First-principles data

MoWN$_2$ (#25) by DFT (LDA) → E$_{form}$ -0.65 eV per atom
Ti$_3$ZrO$_8$ (#25) by DFT-PBE → hole eff. mass (directional harmonic avg.) 1.439 mₑ
HfTi$_3$N$_4$ (#12), (100)-plane biaxial strain: -1.2% by DFT-PBEsol → V/N 9.7 A^3/atom
GeGa$_2$Te$_4$ (#166), (0001)-plane biaxial strain: +0.8% by rev-vdW-DF2 → average DOS within approximately ±0.2 eV of the Fermi level 0.414 states/eV per atom, average in-plane normal stress (+ tensile, − compressive) 0.597 GPa
ThGa12 (Fm-3m) by DFT (LDA) → calculated E$_{gap}$ 0.00 eV
4H-Ge, (0001)-plane biaxial strain: +1% by DFT-PBEsol → V/N 23.3 A^3/atom; vs measured: unstrained Ge (Fd-3m): volume = 22.64 Å³/atom (298 K, diffraction)
Fe (#225) by DFT-PBEsol (remark: doubtful) → average DOS within approximately ±0.2 eV of the Fermi level 1.631 states/eV per atom, average electron speed at the Fermi level 3.735 10⁵ m/s, Voigt–Reuss–Hill shear modulus 189.6 GPa, aggregate Young's modulus Y (VRH) 474.8 GPa, C11 473.1 GPa, C12 242.1 GPa; vs measured: Fe (Im-3m): shear modulus = 80.26 GPa (298 K); Fe (α, bcc, Im-3m): Young's modulus = 207 GPa (298 K)
tetrataenite (NiFe), -0.75% strain applied along the [001] axis by PET-OMat-S (machine-learned potential) → V/N 11.2 A^3/atom; vs measured: unstrained NiFe (P4/mmm): volume = 11.49 Å³/atom (diffraction)
Ga$_2$Ru (#123) by DFT-PBE → E$_{form}$ -0.29 eV per atom; vs measured: Ga2Ru (Fddd): formation enthalpy = -123 kJ/mol (give or take 0.017, by direct synthesis calorimetry)
Ca$_2$FeSbO$_6$ (#11), at a pressure of 3 GPa by SevenNet-l3i5 (machine-learned potential) (remark: not the ground state) → V/N 11.9 A^3/atom
Y2ScInN4 (I4/mmm) by PBE0 → calculated smallest direct gap 2.059 eV
CaPbPBr (Pmm2) by DFT-PBEsol → V/N 37.0 A^3/atom
GeSiO$_4$ (#187) by DFT (r2SCAN) → V/N 18.7 A^3/atom
2H-WTe$_2$ (#194) by optB88-vdW → compression modulus 56 GPa
TiSiC2 (P3m1) by hybrid DFT (HSE06) → calculated smallest direct gap 2.229 eV
HfNbN$_2$ (#123) by DFT-PBEsol → E$_{form}$ -1.58 eV per atom
NbSiO$_4$ (#3) by DFT-PBEsol → V/N 17.8 A^3/atom
MnFe$_2$PdNi$_2$ (#8), (001)-plane biaxial strain: +1.2% by DFT-PBEsol → distance from Pd to its farthest first-shell neighbor 2.620 Å, strain along the (001) plane normal -1.279 %
MgLu$_2$O$_4$ (#139) by DFT-PBE (remark: doubtful) → hole eff. mass (directional harmonic avg.) 1.305 mₑ
SnPbS$_2$ (#123) by DFT-PBEsol → calculated E$_{gap}$ 0.00 eV; vs measured: SnPbS2 (Pnma): optical gap = 1.05 eV
In2Ga3AlN6 (Cm), +3% biaxial strain in the (001) plane by HSE06@PBE → calculated smallest direct gap 2.025 eV
NbWS$_3$Se (#156) by DFT (LDA) → V/N 18.2 A^3/atom
rock-salt InN (Fm-3m) by DFT-PBE (remark: doubtful) → Fermi-level density of states 0.013 states/eV per atom
LuScSi$_2$O$_7$ (#5), at a pressure of 2 GPa by DFT (r2SCAN) → distance from Lu to its farthest first-shell neighbor 2.325 Å, (V − V$_0$)/V$_0$ -1.197 %
CoZn (#187), (0001)-plane biaxial strain: +1.5% by DFT (r2SCAN) → average DOS within approximately ±0.2 eV of the Fermi level 0.684 states/eV per atom, average electron speed at the Fermi level 4.083 10⁵ m/s, spin polarisation in the vicinity of the Fermi level -63.38 %, maximum site-projected spin moment 1.821 Bohr magnetons
Sn$_3$S$_5$Se (#156), +2% strain applied along the [11$\bar{2}$0] axis by PBE+D3(BJ) → hole eff. mass (directional harmonic avg.) 0.558 mₑ, strain energy per atom 2.911 meV atom⁻¹, uniaxial stress (+ tensile, − compressive) 2.020 GPa
WMo$_2$N$_3$ (#12), ordered, space group C2/m, 33% unlike pairs by DFT (r2SCAN) → ρ$_{calc}$ 11.51 g/cc, nearest-neighbor distance averaged over all atoms 2.167 Å, unit-cell parameter a 12.46 Å, length of lattice vector b 2.847 Å, unit-cell edge length c 7.555 Å, conventional unit-cell parameter β 115.9 degrees
ZrTiSe$_4$ (#119) by DFT-PBEsol → ρ$_{calc}$ 5.350 g/cc, nearest-neighbor distance averaged over all atoms 2.559 Å, unit-cell parameter a 5.184 Å, unit-cell edge length c 10.51 Å, average nearest-neighbor distance at the 3-coordinate Se site 2.590 Å
AuMnC2O6 (R-3) by DFT-PBE (remark: doubtful: it includes the strain energy of another functional's geometry) → E$_{form}$ -1.03 eV per atom
Ge3Si (Pmn21), +1.5% uniaxial strain along [001] by MACE-MPA-0 (machine-learned potential) → strain energy per atom 1.842 meV atom⁻¹, uniaxial stress (+ tensile, − compressive) 1.725 GPa
MgCdSe$_2$ (#160), (10$\bar{1}$0)-plane biaxial strain: -0.5% by DFT-PBE (remark: without LO-TO splitting) → highest optical phonon frequency at Γ 270 cm⁻¹
K$_2$CdZnBi$_2$ (#187) by PET-MAD-S 1.6 (machine-learned potential) → compression modulus 22 GPa